DFT results

| formula | space group | system | functional | remark | calculated Eg [eV] | experiment |
|---|---|---|---|---|---|---|
| SnGeSi6 | No. 1 | ordered P1 structure with 56% unlike-atom pairs | GFN1-xTB (tight binding) | doubtful: the gap is so narrow that the bands may be crossed or inverted | 0.12 | - |
| SnGeO4 | C2/m | on the lattice of SnSiO4 | HSE06@PBE | - | 4.11 | - |
| Ni2CuSn | F-43m | - | DFT (PBEsol) | - | 0.00 | - |
| cubic perovskite BaZrO3 | - | - | hybrid DFT (HSE06) | - | 4.76 | band gap 5.02 eV (powder, diffuse reflectance) |
| Fe3RhN | No. 221 | +1.6% equibiaxial strain in (111), other strain components zero | DFT-LDA | - | 0.00 | - |
| PdVGeSi | No. 6 | cell parameters taken from PdNiGeSi | DFT (PBE) | - | 0.00 | - |
| Sb2Te3 | R-3m | at 2 GPa | HSEsol | - | 0.00 | Sb2Te3 (layered quintuple-layer structure, R-3m) at ambient pressure: band gap 0.2 eV (scanning tunneling spectroscopy) |
| InGaScAlSe6 | No. 146 | - | DFT (PBEsol) | - | 0.52 | - |
| K2LiBiI6 | No. 225 | - | DFT (PBEsol) | - | 1.87 | - |
| Nb5S4 | No. 87 | - | GFN1-xTB (tight binding) | - | 0.00 | - |
| Ba2PbSn3O9 | P4/mmm | - | HSE06@PBE | - | 2.74 | - |
| LiAlSbNbO6 | No. 6 | - | HSE06@PBE | - | 4.12 | - |
| CsCu2Cl3 | No. 63 | - | GLLB-SC | - | 4.70 | CsCu2Cl3 (Cmcm): optical gap 4.33 eV (film, 90 K, optical absorption) |
| PtNi4Si5 | No. 123 | - | DFT (PBEsol) | - | 0.00 | - |
| zincblende CdTe | No. 216 | - | DFT (PBEsol) | - | 0.62 | band gap 1.44 eV (β, 300 K) |
| SmLa | No. 221 | - | DFT (PBE) | - | 0.00 | - |
| AuAg | No. 187 | - | DFT-LDA | - | 0.00 | - |
| I2O5 | No. 14 | (010) in-plane biaxial strain of -1.5% | DFT (PBEsol) | - | 2.65 | - |
| PbSnO2 | Cmc21 | at 3 GPa | hybrid DFT (HSE06) | - | 2.09 | - |
| α-Ga4GeO8 | C2/m | - | DFT (r2SCAN) | - | 2.96 | - |
| Sc2InYN4 | P2/m | - | WC | - | 0.75 | - |
| Hg3Zn5S8 | P3m1 | - | DFT (PBE) | - | 0.49 | - |
| SiGe5N8 | No. 6 | - | hybrid DFT (HSE06) | - | 4.13 | - |
| MgZn2O3 | No. 186 | +2.4% [1-100] uniaxial strain | DFT (PBEsol) | - | 1.24 | MgZn2O3 (alloy, P63mc): band gap 3.99 eV (film, optical transmission) |